{"formula": "tetragonal barium titanium oxide", "sg": "P4mm, #99", "case": "-3% [001] uniaxial strain", "experiment": "unstrained BaTiO3 (P4mm): highest zone-centre phonon 519 cm⁻¹ (polycrystal, Raman)", "xc": "PBE", "remark": "without LO-TO splitting", "highest phonon wavenumber at q = 0 (without LO–TO splitting) [1/cm]": 531}